DFT results

crystal  symmetry  case  theory  calculated energy gap [eV]  experiment
NbW2AlC2  No. 194  in the ZrW2AlC2 lattice  LDA  0.00  -
B6P5As  No. 8  [001]–[010] shear strain: +1.12%  M08-HX  3.89  -
Fe3CoPtNi7  No. 47  +1% (001) biaxial strain, out-of-plane dimension fixed  HSE12s  0.00  -
BaMgF4  No. 63  +3% strain along the [010] axis, no transverse cell relaxation  PBEsol  6.80  unstrained BaMgF4 (Cmc21): optical gap = 9.5 eV (absorption onset from transmission and excitation spectra)
CaSrP2Te3Se3  P1  -  HSE06+D3  2.59  -
Mn2Cd5Ga  No. 55  in the Mn2Zn5Ga lattice  r²SCAN+rVV10  0.00  -
HfFe4Zr  F-43m  -1% uniaxial strain along [001]  HSE06  0.00  -
GaAl3N2P2  No. 156  (11-20) biaxial strain, ε = +0.75%  HSE12  0.24  -
Ca2BiI  Imma  -  HSE12s  0.91  -
TaW3S5Te3  No. 156  -  HSE06+D3(BJ)  0.00  -
Ti3C2Si  P63/mmc  +2.25% shear strain between [11-20] and [0001]  vdW-DF-cx  0.00  unstrained Ti3C2Si (P63/mmc): band gap = 0 eV (a metal, no gap)
Ag6Si2O7  No. 13  -  HSEsol  1.37  -
Sc2SbS  No. 59  -  HSEsol  0.00  -
KLi2LaCl6  No. 146  -  sX-LDA  6.15  -
C7H5P  No. 7  in the C7H5As lattice  r²SCAN+D3(BJ)  3.05  -
ZrNiGa  P63/mmc  -  HISS+SOC  0.00  -